Calculated properties

When KSb (P21/c) is measured, a = 7.156, b = 6.917, c = 13.355 Å (diffraction, on the paper's own axes). KSb (P21/c) was studied in vdW-DF-cx, where its lattice constant a equals 7.133 Å, its lattice constant b equals 6.968 Å, its lattice constant c equals 13.339 Å and its cell angle β equals 114.74 degrees.
orthorhombic CaGeO$_3$ perovskite was studied in PBE0, where its elastic constant C33 equals 354 GPa, its elastic constant C44 equals 135 GPa and its elastic constant C66 equals 151 GPa.
Measurements on HLi (Fm-3m) find a zone-centre TO phonon of 587 cm⁻¹ (7Li isotope, infrared reflectivity). B1 HLi was studied in PBE0, where its TO phonon at Γ equals 605 cm⁻¹.
Within DFT (LDA), AgGdGe (P$\bar{6}$2m, no. 189) (remark: in its own antiferromagnetic order) is found to have a net moment of 0.0 μB per atom.
Within vdW-DF3-opt2, Hg3AsS4Br (P63mc) is found to have an energy of formation of -0.2 eV per atom.
KS$_8$Sb$_5$ (Pc, no. 7) was studied in vdW-DF-cx, where its energy of formation equals -0.4 eV per atom.
SmScO3 (Pnma) was studied in DFT-r2SCAN, where its bulk modulus equals 178 GPa.
cotunnite-type BaI$_2$ was studied in DFT-HSE06, where its calculated band gap equals 4.4 eV.
Experiment gives PtS (P42/mmc) a volume of 18.36 Å³/atom (diffraction). cooperite (PtS) was studied in MS2, where its volume equals 18 Å³ per atom.
Experimentally, Cr2O12S3 (R-3) has a formation enthalpy of -695.7 kcal/mol (298 K). Cr$_2$O$_{12}$S$_3$ (R$\bar{3}$, no. 148) was studied in DFT-PBE, where its energy of formation equals -1.5 eV per atom.
Experiment gives Tl (P63/mmc) a bulk modulus of 35.9 GPa (hcp). α-Tl was studied in PBE+D3, where its bulk modulus equals 33 GPa.
In experiments on NiO (Fm-3m), the refractive index is 2.37 (at 671 nm) and the size of the birefringence is 0.003 (at 590 nm, thin layer, single antiferromagnetic domain below Néel temperature, optic axis [111], approximate). Within B3LYP, NiO (Fm-3m) (remark: of the electrons alone, at long wavelengths) is found to have a refractive index of 2.36 and a birefringence of 0.000.